First-principles data

orthorhombic ZrNbMn (Imma, #74), +0.8% uniaxial strain along [001] | SevenNet-0 (machine-learned potential) (remark: doubtful: it relaxed to a cell whose proportions differ from the given one's by over 8%) | E_strained − E_unstrained: 0.144 meV per atom | σ (uniaxial, tension positive): 0.323 GPa
orthorhombic LiCrTiO4 (Imma, #74), +2.4% biaxial strain in the (010) plane | DFT-PBEsol | maximum distance from Cr to its first-shell neighbors: 2.007 Å | relative change in the (010) interplanar spacing: -1.313 %
tetragonal LiH2N (P42/ncm, #138) | PBE+D3(BJ) (remark: without LO-TO splitting) | highest phonon wavenumber at q = 0 (without LO–TO splitting): 3317 1/cm [experiment: LiH2N (tetragonal lithium amide, I-4): highest zone-centre phonon = 3324 cm⁻¹ (powder, Raman microscopy)]
Ca3BiCl3 (Pm-3m) | GW (G0W0 from PBEsol) | calculated band-gap energy: 3.3 eV
tetragonal ordered Sn0.1Si0.4Ge0.5 (I-4, #82), -1% uniaxial strain along [001] | DFT (r2SCAN) | mean ε_trans: 0.274 %
monoclinic ordered MnSe0.5Te0.5 (Cm, #8), +1% biaxial strain in the (010) plane | DFT-PBEsol | magnetization M: 0.0 μB per atom
monoclinic ordered Y3Sc0.5In0.5N4 (P2/m, #10), +1% biaxial strain in the (001) plane, other dimensions held | DFT-PBE | directionally averaged hole effective mass (harmonic mean): 0.438 m₀ | E_strained − E_unstrained: 3.319 meV per atom | mean in-plane stress (negative in compression): 3.890 GPa
trigonal CaCO3 (P321, #150) | DFT (LDA) (remark: doubtful: it includes the strain energy of another functional's geometry) | E − E(Pnma): -6.17 meV per atom
β-PbF2 | DFT-PBEsol | electron effective mass: 0.68 m₀
CdHgTe2 (R3m) | Stillinger-Weber (force field) | volume per atom: 34 Å³/atom
tetragonal ordered Hf0.25Zr0.25Ti0.5O2 (I-4, #82) | DFT-PBE | unit-cell parameter a: 4.987 Å | lattice constant c: 10.53 Å | theoretical density: 6.258 g cm⁻³ | average nearest-neighbor distance: 1.908 Å | d_min(O–first shell): 1.858 Å | maximum distance from O to its first-shell neighbors: 1.860 Å
α-Na2IrO3, +1.2% uniaxial strain along [010] | SevenNet-0 (machine-learned potential) | E_strained − E_unstrained: 0.572 meV per atom | σ (uniaxial, tension positive): 1.291 GPa
orthorhombic PtAgCuAl (Pmmm, #47) | PET-MAD-S 1.6 (machine-learned potential) | formation enthalpy: -0.4 eV atom⁻¹
H2MnFeO4 (Pmc21), -1% uniaxial strain along [010] | DFT (r2SCAN) | maximum distance from H to its first-shell neighbors: 0.995 Å | mean ε_trans: 0.238 %
zinc-blende FeN (F-43m), -1.6% uniaxial strain along [110] | optB88-vdW | calculated band-gap energy: 0.0 eV
tetragonal BaNi2AsSb (I4mm, #107), +1.5% uniaxial strain along [001] | DFT-PBEsol | electronic density of states near the Fermi level (within about 0.2 eV): 0.712 states/eV per atom | E_strained − E_unstrained: 0.382 meV per atom | σ (uniaxial, tension positive): 0.341 GPa
TaSbO5 (Pm) | AM05 (remark: doubtful: it includes the strain energy of another functional's geometry) | formation enthalpy: -2.0 eV atom⁻¹
hexagonal Sc2TaSbN4 (P-6m2, #187) | PET-MAD-S 1.6 (machine-learned potential) | minimum optical phonon frequency ω_min at the Γ point (imaginary modes negative): -110.1 1/cm
SnSe, two-dimensional crystal, -1% biaxial strain in its plane | DFT-PBEsol | electron affinity: 3.4 eV
cubic perovskite PbHfO3 | PET-OMAD-S (machine-learned potential) | volume per atom: 14 Å³/atom [experiment: PbHfO3 (Pbam): volume = 13.97 Å³/atom (diffraction)]
tetragonal NbP (I41md, #109) | DFT-PBEsol | bulk modulus: 203 GPa [experiment: bulk modulus = 207 GPa (synchrotron XRD in a diamond anvil cell)]
Fe6SnAs (P-6m2), -3% biaxial strain in the (0001) plane, other dimensions held | DFT-PBE | electronic density of states near the Fermi level (within about 0.2 eV): 0.709 states/eV per atom | spin polarisation in the vicinity of the Fermi level: -6.21 % | largest local spin magnetic moment μ_spin: 2.319 μ_B | mean in-plane stress (negative in compression): -10.36 GPa
MoReSTe3 (P3m1) | r²SCAN+rVV10 | volume per atom: 24 Å³/atom
monoclinic ordered Na0.5Li1.5CO3 (C2/m, #12), at 12 GPa | GLLB-SC | electron effective mass: 2.07 m₀
SrTiO3 (P4mm) | DFT-PBEsol (remark: without LO-TO splitting) | highest phonon wavenumber at q = 0 (without LO–TO splitting): 543 1/cm [experiment: SrTiO3 (cubic perovskite, Pm-3m): highest zone-centre phonon = 546 cm⁻¹ (earlier experimental reports)]
monoclinic ordered TiW0.5Mo0.5Si2 (Pm, #6) | DFT (LDA) | volume per atom: 14 Å³/atom
Sc2In3AlN6 (Pm), +1% uniaxial strain along [100] | DFT (r2SCAN) | maximum distance from N to its first-shell neighbors: 2.382 Å | mean ε_trans: -0.237 %
Be (P63/mmc) | MACE-MPA-0 (machine-learned potential) | C44: 160.5 GPa | ν (Hill average): 0.188 | longitudinal sound speed in the polycrystalline material: 13.40 km/s | transverse elastic wave velocity in the polycrystal: 8.300 km/s | Debye temperature (elastic): 1376 K [experiment: C44 = 166.2 GPa (hcp, single crystal, lowest temperature with data), Poisson's ratio = 0.08 (I-70A commercial grade), longitudinal speed of sound = 12890 m/s, or 12.89 km/s (293 K), transverse speed of sound = 8.88 km/s (isotropic), Debye temperature = 1000 K (hexagonal, mean characteristic temperature)]
orthorhombic TiSi2O6 (C222, #21), +1.5% biaxial strain in the (001) plane, other dimensions held | DFT-PBEsol | minimum optical phonon frequency ω_min at the Γ point (imaginary modes negative): 61.49 1/cm | mean clamped-ion dielectric constant: 2.769 | n∞ (orientational average): 1.664
Li2Mn3GaO8 (R-3m) | PET-OMat-S (machine-learned potential) | volume per atom: 10 Å³/atom
HfCrAs4 (Cm) | PET-OMat-S (machine-learned potential) | minimum optical phonon frequency ω_min at the Γ point (imaginary modes negative): 105.8 1/cm
CuAu-type NaBi, at 0.5 GPa | DFT-PBE (remark: without LO-TO splitting) | highest phonon wavenumber at q = 0 (without LO–TO splitting): 173 1/cm